DFT results

| Compound | Space group | System | Functional | Remark | Result | observed |
|---|---|---|---|---|---|---|
| TiMo | R-3m | - | GGA-PBEsol | - | density of states within about 0.2 eV of the Fermi level 1.239 states/eV per atom | - |
| InN3Sc2 | P-3m1, #164 | (10-10) biaxial strain, ε = -1% | r2SCAN+D3(BJ) | - | mean electronic relative permittivity 8.432; long-wavelength refractive index (mean over directions) 2.904 | - |
| MoSi4Ti | Amm2, #38 | - | GGA-PBEsol | - | longest distance from Mo to its first shell of neighbours 2.904 Å | - |
| Cs-I | - | (111) biaxial strain, ε = +1.5% | SevenNet-l3i5 (machine-learned potential) | doubtful: the result may have an error that comes from the set-up or the analysis | volume 110.0 Å³/atom | unstrained Cs (Im-3m): volume = 111.66 Å³/atom (78 K, diffraction) |
| PdPtSi2Ti2 | Pmn21, #31 | -2.4% strain applied along the [001] axis | PET-OMat-S (machine-learned potential) | - | volume 14.8 Å³/atom | - |
| C2HfSi | P63mc, #186 | - | GGA-PBEsol | - | energy of formation -0.06 eV/atom | - |
| Ta2O5 | Cmmm | +4.5% biaxial strain in the (001) plane, other dimensions held | PET-MAD-S 1.6 (machine-learned potential) | - | energy relative to the unstrained cell 85.32 meV/atom; mean in-plane stress, positive in tension 20.04 GPa | - |
| wurtzite BP | P63mc, #186 | +2% biaxial strain in (0001), no Poisson relaxation | GGA-PBE | - | static permittivity 9.2 | unstrained BP (F-43m): static permittivity = 11 |
| Cr3NPt | Pm-3m, #221 | (111) biaxial strain, ε = +2.4% | GGA-PBEsol | - | volume 11.2 Å³/atom | - |
| AgBr6Cs2Y | P4/mmm, #123 | ordered, space group P4/mmm, 33% unlike pairs | PET-OMAD-S (machine-learned potential) | - | volume 35.5 Å³/atom | - |
| ordered Si0.5Ge2.5N4 | Pm, #6 | (010) biaxial strain, ε = +0.75% | r²SCAN | - | energy relative to the unstrained cell 1.870 meV/atom; mean in-plane stress, positive in tension 3.557 GPa | - |
| Ge2Si8Ta2W3 | Fmm2, #42 | (001) biaxial strain, ε = +1% | optB88-vdW | - | density of states within about 0.4 eV of the Fermi level 0.259 states/eV per atom | - |
| ZnInAlO4 | Imma | +2.25% shear strain between [100] and [001] | r²SCAN | - | mean electron mass 0.28 m_e | - |
| BaPdO2 | P4/mmm | - | GGA-PBE | - | shear modulus (Hill average) 52.11 GPa; Young's modulus (Hill average) 132.3 GPa; highest zone-centre vibration of the computed cell 510.6 cm⁻¹; Poisson's ratio (Hill average) 0.270; longitudinal speed of sound in a polycrystal 4.880 km/s; transverse speed of sound in a polycrystal 2.740 km/s | - |
| CGeRb4S2Si2 | Cm, #8 | +0.8% strain applied along the [100] axis | PBEsol+D3(BJ) | doubtful | hole mass (harmonic mean over directions) 1.620 m_e | - |
| Al4AsP2Sb | P-42m, #111 | - | DFT-LDA | - | shear modulus (Hill average) 42.33 GPa; Young's modulus (Hill average) 106.9 GPa; elastic constant C11 114.2 GPa; elastic constant C12 55.60 GPa; elastic constant C13 55.33 GPa | - |